Calculated properties

Task: estimate the HSE06+D3 result for NaCuSe (P63/mmc).
Answer: calculated band gap 1.44 eV

In experiments on Cd2P3I (C2/c), the band gap is 1.74 eV (powder).
Q: What does hybrid DFT (HSE06) give for Cd2P3I (C2/c)?
A: The calculated band gap is 1.79 eV.

Task: estimate the r2SCAN+rVV10 result for CsC2N3 (P-62m).
Answer: calculated band gap 3.30 eV

Task: estimate the DFT (PBE) result for CrMnPt2 intermetallic (#139).
Answer: calculated band gap 0.00 eV

Q: What does hybrid DFT (HSE06) give for thallium copper molybdenum fluoride (Tl2CuMoF6) (#225)?
A: The calculated band gap is 2.47 eV.

Q: What does DFT (PBE) give for Nb3Ga2 intermetallic (#127)?
A: The calculated band gap is 0.00 eV.

Task: estimate the hybrid DFT (HSE06) result for sodium oxide (#139).
Answer: calculated band gap 3.19 eV

Q: What does hybrid DFT (HSE06) give for C2I13Cl5 (P1)?
A: The calculated band gap is 1.89 eV.